| Crystal | Space group | Case | experiment | Theory | Result |
|---|---|---|---|---|---|
| TiSiC2 | P3m1 | - | - | r²SCAN | calculated direct band gap 1.651 eV |
| InGaSeTe | Pbcm | - | - | PBEsol | ρ_calc 6.164 g cm⁻³; mean NN distance 2.707 Å; a 8.043 Å; unit-cell parameter b 8.065 Å; lattice parameter c 6.496 Å |
| BTaO4 | I4_1/amd | - | - | r²SCAN | ΔE_f -2.93 eV per atom |
| WTaGe2Si2 | C2/m | (010) biaxial strain, ε = +1% | - | PET-MAD-S 1.6 (machine-learned potential) | volume per atom 14.9 Å^3/atom |
| phosphorus trioxide | Fd-3m | - | - | r2SCAN+D3(BJ) | effective mass of electrons 2.72 m₀ |
| disilicon dinitride oxide | Cmc2_1 | (010) biaxial strain, ε = +1.5% | - | PBE+D3(BJ) | directional harmonic mean hole mass ⟨1/m_h*⟩⁻¹ 2.491 m₀; ΔE vs. the undeformed cell 5.227 meV/atom; mean in-plane normal stress in the tension-positive convention 4.643 GPa |
| cubic lutetium dihydride | - | (001) biaxial strain, ε = -3% | unstrained LuH2 (Fm-3m): volume 10.62 Å³/atom (diffraction) | PET-OMat-S (machine-learned potential) | volume per atom 10.2 Å^3/atom |
| AuCrSiO4 | Pnma | - | - | PBE+U | highest spin moment of any atom 2.950 Bohr magnetons |
| LuGaO3 | R32 | - | - | r²SCAN | directional harmonic mean hole mass ⟨1/m_h*⟩⁻¹ 1.976 m₀ |
| VLuS4 | I4_1/amd | -2% [110] uniaxial strain | - | r²SCAN | volume per atom 23.1 Å^3/atom |
| In3Pt2 | P-3m1 | - | - | CHGNet 0.3.0 (machine-learned potential) | volume per atom 21.0 Å^3/atom |
| Mg5S4Te | I-4m2 | - | - | PET-OMat-S (machine-learned potential) | volume per atom 25.1 Å^3/atom |
| platinum ditelluride | P-3m1 | - | - | r2SCAN+rVV10 | density of states N(E) averaged over approximately E_F ± 0.2 eV 0.391 states/eV per atom; average Fermi velocity 5.529 10⁵ m/s |
| CoIr | R-3m | (11-20) biaxial strain, ε = -0.8% | - | PBEsol | density of states N(E) averaged over approximately E_F ± 0.4 eV 1.278 states/eV per atom; highest spin moment of any atom 1.413 Bohr magnetons; ΔE vs. the undeformed cell 3.224 meV/atom; mean in-plane normal stress in the tension-positive convention -5.209 GPa |
| rock-salt strontium selenide | - | - | volume 30.23 Å³/atom (diffraction) | PBE+D3(BJ) | volume per atom 30.2 Å^3/atom |
| Zr4CBi4 | I4/mmm | - | - | PBEsol | ρ_calc 7.109 g cm⁻³; mean NN distance 2.681 Å; a 4.576 Å; lattice parameter c 27.06 Å; mean first-shell distance at the Bi site 2.997 Å |
| AlNb3C2 | P6_3/mmc | (0001) biaxial strain, ε = +1% | - | r2SCAN+D3(BJ) | density of states N(E) averaged over approximately E_F ± 0.4 eV 0.296 states/eV per atom |
| MgCo6Si6 | P6/mmm | - | - | PET-OMat-S (machine-learned potential) | B_0 184 GPa |
| CaCr2PAs | I4mm | - | - | TPSS | magnetic moment per atom 0.58 μB/atom |
| Al4Te2SeS | Pm | (100) biaxial strain, ε = +0.5% | - | LDA | directional harmonic mean hole mass ⟨1/m_h*⟩⁻¹ 1.439 m₀ |
| PbBeSTe | R3m | -1.2% [11-20] uniaxial strain | - | rev-vdW-DF2 | a 3.438 Å; lattice parameter c 27.50 Å; ρ_calc 6.739 g cm⁻³; mean NN distance 2.371 Å; minimum distance from Pb to its nearest neighbors 2.820 Å; longest Pb–X distance (X = first-shell neighbor) 2.820 Å |
| Ge8SSe7 | Cm | -2.25% uniaxial strain along [010] | - | rev-vdW-DF2 | a 9.004 Å; unit-cell parameter b 7.551 Å; lattice parameter c 10.95 Å; ρ_calc 5.201 g cm⁻³; mean NN distance 2.551 Å; minimum distance from Se to its nearest neighbors 2.580 Å |
| NbTaAl2N4O2 | P1 | (001) biaxial strain, ε = +2% | - | r²SCAN | calculated energy gap 3.08 eV |
| scandium aluminate | R3c | -3.6% [0001] uniaxial strain | - | PBEsol | ΔE vs. the undeformed cell 8.958 meV/atom; uniaxial normal stress (compression negative) -7.745 GPa |